DFT results

compound; space group; method; remark; atomic volume [Å³ per atom]; experiment
Ag2Ga; P2/m; PET-MAD-S 1.6 (machine-learned potential); -; 17.0; -
Ir4CuAuZn6; C2/m; DFT (PBEsol); doubtful: it relaxed to a cell whose proportions differ from the given one's by over 8%; 13.5; -
ZrCoSi; P21/m; MACE-MPA-0 (machine-learned potential); -; 14.9; -
Y3PdIn5; P-62m; DFT (PBEsol); -; 23.3; -
ZrO (zirconium monoxide); C2/m; MACE-MPA-0 (machine-learned potential); -; 13.9; ZrO (Fm-3m): volume 12.33 Å³/atom (diffraction)
Cs2Zn2STe2; C2/m; r2SCAN meta-GGA; -; 34.3; -
CaCoGa4; Pmma; DFT (PBEsol); -; 16.7; -
Be3HgSe4; P-43m; DFT-LDA; -; 19.1; -
AlSb (aluminum antimonide); P42/mnm; SevenNet-0 (machine-learned potential); -; 31.6; AlSb (F-43m): volume 28.86 Å³/atom (diffraction)
CoRuCu10; Cm; HSE12; doubtful; 12.3; -
Ba3Al4; Immm; DFT (PBEsol); -; 33.7; -
CaMgW2O8; I-4; MACE-MPA-0 (machine-learned potential); -; 12.6; -
ordered Hf1.5Zr0.5Al; P-3m1; DFT-LDA; -; 18.9; -
Cr2Co; I4/mmm; DFT (PBEsol); -; 10.8; -
TaNb3Sn8; P422; PET-OMat-S (machine-learned potential); -; 22.9; -
TiAuIn2; P4/mmm; SOGGA; -; 18.5; -
Fe13InGa2; Amm2; PET-OMat-S (machine-learned potential); -; 12.5; -
Nb2CN; Cmc21; SevenNet-0 (machine-learned potential); -; 11.5; -
ZrNbFe2P2; Pmn21; HSE06 hybrid DFT; -; 12.9; -
In3Se; R-3m; DFT (PBEsol); -; 25.9; -
HgZn2CdS4; Pm; DFT (PBEsol); -; 22.1; -
Cu3Ru3Ir2; P-3m1; PET-OMat-S (machine-learned potential); -; 13.5; -
NaCl-type cupric oxide; -; SevenNet-l3i5 (machine-learned potential); -; 9.5; CuO (C2/c): volume 10.13 Å³/atom (diffraction)
NdIrInAl3Ga; Fmmm; DFT (PBEsol); not the ground state; 19.1; -